First-principles data

* SrLaPt2As2 [P-3m1]: r2SCAN ΔH_f -1.34 eV per atom
* LiGaTe2 (lithium gallium telluride) [P3m1], lattice fixed to that of LiAlTe2: HSE03 calculated min. direct gap 0.851 eV; vs measured: unstrained LiGaTe2 (I-42d): band gap 2.41 eV
* cesium potassium lead oxide (CsK3Pb4O6) [R3]: DSH+SOC calculated E_g 2.54 eV
* cesium indium oxide (CsInO2) [R-3m]: PBEsol average volume per atom 16.7 Å^3/atom
* K2NiF4-type barium orthostannate, uniaxial strain ∥ [100]: +1.5%: r2SCAN average volume per atom 16.6 Å^3/atom; vs measured: unstrained Ba2SnO4 (I4/mmm): volume 16.17 Å³/atom (diffraction)
* V3Rh5 intermetallic [Amm2]: r2SCAN+SOC ΔH_f -0.39 eV per atom
* niobium rhodium silicide (NbRhSi) [F-43m], lattice fixed to that of NbRhGe: RS-DDH calculated min. direct gap 1.115 eV
* Cu3NCl2I [Pm]: r2SCAN average volume per atom 20.5 Å^3/atom
* Ca2SnGeTe4 [P2/m]: PBEsol directionally averaged hole effective mass (harmonic mean) 0.332 m_0, G_VRH 26.73 GPa, isotropic Young's modulus in the Voigt–Reuss–Hill (VRH) scheme 66.86 GPa, Voigt-Reuss-Hill Poisson ratio ν_VRH 0.251, v_L (polycrystal) 3.868 km s⁻¹
* CdZnSSe [R3m]: PBEsol calculated E_g 0.72 eV; vs measured: Cd0.5Zn0.5S0.5Se0.5 (wurtzite, P63mc): band gap 2.45 eV (film, 300 K, optical transmission)
* MgLa2Y intermetallic [P4/mmm]: PBEsol average volume per atom 31.3 Å^3/atom
* Ga8TeSe7 [P3m1], uniaxial strain ∥ [11-20]: +0.75%: r2SCAN+D3(BJ) elastic strain energy 0.400 meV per atom, σ (uniaxial, tension positive) 0.670 GPa